First-principles data

crystal, symmetry, system, theory, remark, result, experiment
Zr2CrRh, "Cmmm, orthorhombic", -, DFT-r2SCAN, -, calculated density 7.971 g/cm^3; avg. NN distance rNN 2.804 Å; lattice parameter along the a axis 6.566 Å; b-axis length 12.96 Å; cell parameter along the c axis 3.303 Å; mean distance d_avg of the 8 nearest atoms from the Cr site 2.837 Å, -
Ag2HfSO6, Fm-3m, at 10 GPa, HLE17, -, effective mass of electrons 0.53 m₀, -
C6H18Cr2N12, "R-3, rhombohedral", at 4 GPa, PBEsol+SOC, -, magnetic moment 0.16 μB per atom, -
Nb3V, Cmcm, -1% uniaxial strain along [001], DFT-r2SCAN, -, calculated band gap Eg 0.00 eV, -
La3In3Si, "Imm2, orthorhombic", -, DFT-r2SCAN, -, formation enthalpy -0.66 eV per atom, -
LaCoSnN, "P4/nmm, tetragonal", -, DFT-r2SCAN, -, volume per atom 18.5 Å³ per atom, -
Ag5FCl4, "I4/mmm, tetragonal", -, DFT-PBEsol, -, volume per atom 20.4 Å³ per atom, -
MgGa2SiN4, "I-42m, tetragonal", -, WC, -, hole conductivity effective mass (directional harmonic mean) 0.984 m₀, -
ZrW2AlC2, "P6_3/mmc, hexagonal", -, LAK, doubtful: it includes the strain energy of another functional's geometry, formation enthalpy -0.32 eV per atom, -
rhombohedral perovskite LaAlO3, -, +1.5% [0001]/[11-20] shear strain, DFT-PBEsol, -, strong-absorption onset (α = 10 μm⁻¹) 4.874 eV; optical reflectance for 589 nm light 14.88 %; index of refraction at 589 nm 2.256; extinction coefficient k at 589 nm 0.000; index of refraction at 193 nm 2.432; extinction coefficient k at 193 nm 0.668, "unstrained LaAlO3 (R-3c): refractive index 2 (at 1240 nm, spectroscopic ellipsometry)"
MoTlOF2, "P4/mmm, tetragonal", atomic ordering with Pmmm symmetry, DFT-r2SCAN, doubtful: it includes the strain energy of another functional's geometry, energy relative to the ordered P4/mmm structure 8.692 meV per atom, -
Ba2CdPBi, "Cmc2_1, orthorhombic", -, DFT-HSE06, -, strong-absorption onset (α = 10 μm⁻¹) 1.938 eV; optical reflectance for 589 nm light 41.30 %; index of refraction at 589 nm 4.434; extinction coefficient k at 589 nm 0.827; index of refraction at 193 nm 1.196; extinction coefficient k at 193 nm 1.887, -
Mg3STe2, P3m1, -, DFT-PBEsol, -, bulk elastic modulus 41 GPa, -
RhSnTe, P21/c, -3% biaxial strain in the (010) plane, DFT-r2SCAN, doubtful: the gap is so narrow that the bands may be crossed or inverted, calculated min. direct gap 0.428 eV, -
PtNb2S6, "C2/m, monoclinic", -, rev-vdW-DF2, -, volume per atom 19.3 Å³ per atom, -
NbVO4, Pmn21, -, DFT-PBEsol, -, magnetic moment 0.33 μB per atom, -
K2AuAgTe2, "C2/m, monoclinic", -, DFT-HSE06, -, calculated band gap Eg 1.82 eV, -
YCu2AlGa, "I4mm, tetragonal", -, SevenNet-l3i5 (machine-learned potential), -, bulk elastic modulus 85 GPa, -
VW3Se6Te2, "P-6m2, hexagonal", -, DFT (LDA), -, spin polarization ratio near the Fermi energy -11.13 %; maximum local spin moment 0.621 μ_B, -
Na2H11PO8, "Pmn2_1, orthorhombic", [100] axis strained uniaxially by -1.5%, PET-OMat-S+D3(BJ) (machine-learned potential), -, volume per atom 9.4 Å³ per atom, unstrained Na2H11PO8 (Pmn21): volume 9.40 Å³/atom (diffraction)
CoPd5, "P-6m2, hexagonal", -, SevenNet-0 (machine-learned potential), -, volume per atom 14.9 Å³ per atom, -
InAl5P2As4, P3m1, at 0.5 GPa, GFN1-xTB (tight binding), -, volume per atom 22.2 Å³ per atom, -
ordered CsAl0.5In0.5C2O6, "P-1, triclinic", -, SevenNet-0 (machine-learned potential), -, softest optical mode frequency at q = 0 (negative if unstable) 41.71 1/cm, -
Mg3La3Pt2Li, "P-62m, hexagonal", -, PET-OMat-S (machine-learned potential), -, elastic modulus C44 27.44 GPa; ν_VRH 0.330; isotropic aggregate VP 3.454 km s⁻¹; aggregate shear-wave velocity VS 1.740 km s⁻¹; Debye temperature ΘD from the average sound velocity 199.7 K, -
PbNb6S16, "Amm2, orthorhombic", at 4 GPa, GFN1-xTB (tight binding), doubtful: it relaxed to a cell whose proportions differ from the given one's by over 8%, D(E) averaged from about 0.4 eV below to about 0.4 eV above EF 0.754 states/eV per atom, -
arsenopyrite-type IrN2, -, [010] axis strained uniaxially by +1%, MS1, -, hole conductivity effective mass (directional harmonic mean) 0.392 m₀, -
Ti5Co6Ni, "Immm, orthorhombic", at 4.5 GPa, MS-PBEl, -, calculated band gap Eg 0.00 eV, -
C5H13N3O3, "P-1, triclinic", "(001)-plane biaxial strain: +2%, cell clamped out of plane", rev-vdW-DF2, -, calculated band gap Eg 3.71 eV, -
MnTeS2, "R-3m, rhombohedral", "biaxial ε∥ = +1%, (0001) plane", DFT (LDA), -, calculated band gap Eg 0.00 eV, -
ordered Sc0.2Al0.8N, "Imm2, orthorhombic", -, PET-OMAD-S (machine-learned potential), -, formation enthalpy -1.48 eV per atom, -
SrAlGeH, "P3m1, trigonal", "biaxial ε∥ = +2%, (10-10) plane", DFT-PBEsol, without LO-TO splitting, highest optical phonon frequency at Γ 1204 1/cm, "unstrained SrAlGeH (P3m1): highest zone-centre phonon 1250 cm⁻¹ (powder, infrared and inelastic neutron scattering)"
VO2, "Pbcn, orthorhombic", -, LAK, -, calculated band gap Eg 0.00 eV, "VO2 (phase not stated): band gap 0.61 eV (semiconducting phase, from analysis of transport data, electrical measurements)"